At the HSE06@PBE level, Ga$_2$AlN$_3$ in P6$_3$mc, No. 186 shows a theoretical band gap of 3.84 eV. Measurements on Ga2AlN3 (alloy, P63mc) find a band gap of 4.09 eV (film, photoluminescence peak).
According to HSE03, InAlP$_2$ in R3m, No. 160 has a theoretical band gap of 1.71 eV. In experiments on Al0.5In0.5P (alloy, F-43m), the smallest direct gap is 2.61 eV (film, 6e+17 carriers per cm³, p-type cladding layer in laser structure, photoreflectance).
At the r2SCAN+rVV10 level, SrGeF$_2$I$_2$ in R$\bar{3}$m, No. 166 shows a theoretical band gap of 2.60 eV.
At the PBEsol level, TaVO5 in I4mm (remark: doubtful: the gap is so narrow that the bands may be crossed or inverted) shows a theoretical band gap of 0.12 eV.
At the rev-vdW-DF2 level, 2H-WSSe in P6$_3$mc, No. 186 shows a theoretical band gap of 0.91 eV. In the lab, WSSe (P3m1) shows an optical gap of 1.89 eV (film, 1 layer, 4 K, reflectance contrast and photoluminescence).
At the r2SCAN level, AlB3N4 in P-4m2 (+1.5% biaxial strain in the (110) plane) shows a theoretical band gap of 3.67 eV.
At the r2SCAN+rVV10 level, a 2D slab of GST124 (GeSb$_2$Te$_4$) shows a theoretical band gap of 0.52 eV.
According to HSE06, Al$_2$PAs in P$\bar{4}$m2, No. 115 has a theoretical band gap of 1.92 eV.
At the HSE03 level, a 2D slab of Sn$_4$Se$_3$STe$_4$ (under an in-plane biaxial strain of -1%) shows a theoretical band gap of 0.00 eV.
According to HSE06@PBE, HgPNI$_2$ in Amm2, No. 38 has a theoretical band gap of 1.88 eV.
According to mBJ, YScAl2O6 in R3 has a theoretical band gap of 5.95 eV.
At the HSE06@PBE level, CsRb$_3$Se$_6$ in Cm, No. 8 (-4.5% isotropic strain within the (001) plane) shows a theoretical band gap of 1.17 eV.